Computed values

O4 Se1 Te1 [Ima2] by PBEsol → volume per atom 15.5 Å³ per atom; vs measured: O4 Se1 Te1 (P1): volume = 15.14 Å³/atom (diffraction)
Be2 Cu1 In1 Te4 [I-42m] by LDA → formation energy from the elements -0.25 eV/atom
Ge1 S1 Se5 Ti2 [P3m1] by rVV10 → softest optical mode frequency at q = 0 (negative if unstable) 22.99 1/cm
Cu3 K1 Li2 P2 [R-3m] by r²SCAN → formation energy from the elements -0.44 eV/atom
Co1 La1 Y1 [Immm], ε_[100] = +1.6%, uniaxial by r2SCAN+rVV10 → near-Fermi-level density of states (DOS, window half-width ≈ 0.2 eV) 0.845 states/eV per atom, E(ε) − E(0) 1.543 meV per atom, tension-positive uniaxial stress 1.130 GPa
Ge2 Pd1 Pt1 S4 Se2 [Cm] by r²SCAN (remark: doubtful: it includes the strain energy of another functional's geometry) → formation energy from the elements -0.43 eV/atom
In1 Sc1 Se3 Zn1 [Cmcm] by r²SCAN (remark: without LO-TO splitting) → highest Γ-point phonon frequency 262 1/cm
vulcanite CuTe [Pmmn], +4.5% biaxial strain in the (001) plane by HSE12s+SOC → computed Eg 0.00 eV
RbAuF4 (rubidium tetrafluoroaurate) [Immm] by r²SCAN (remark: doubtful: two programs disagree under PBEsol) → computed Eg 2.79 eV
P1 Sb1 Se1 [Immm] by PBEsol (remark: without LO-TO splitting) → highest Γ-point phonon frequency 484 1/cm
Pb6 S5 Te1 [C2/m] by PBEsol → formation energy from the elements -0.51 eV/atom
Au2 Sn1 Te3 [Cmc21] by LDA → near-Fermi-level density of states (DOS, window half-width ≈ 0.4 eV) 0.369 states/eV per atom
Al1 Ca1 Pt2 Ti1 [I-4m2] by PBEsol → product of resistivity and electron mean free path in the ab plane 12.32 10⁻¹⁶ Ω m², ρ0 × λ (∥ c) 21.27 10⁻¹⁶ Ω m², Poisson's ratio (Hill) 0.377, vL (polycrystal) 4.266 km/s, transverse acoustic velocity vT in polycrystalline form 1.896 km/s, Debye temperature derived from elastic moduli 239.1 K
La1 Na1 O6 Sn2 [R3], same cell size and shape as NaLaTi2O6 by HSE06 → computed min. direct gap 5.427 eV
SnCl4 (tin(IV) chloride) [P-43m] by r2SCAN+D3(BJ) (remark: doubtful: two programs disagree under rev-vdW-DF2) → volume per atom 29.9 Å³ per atom
Mg2 O3 S3 Sc1 W1 [P1] by r²SCAN → D_calc 4.434 g cm⁻³, ⟨dNN⟩ 2.081 angstrom, lattice parameter a 5.676 angstrom, unit cell dimension b 5.763 angstrom, cell parameter along the c axis 6.122 angstrom, average distance between O and its 4 nearest neighbours 2.217 angstrom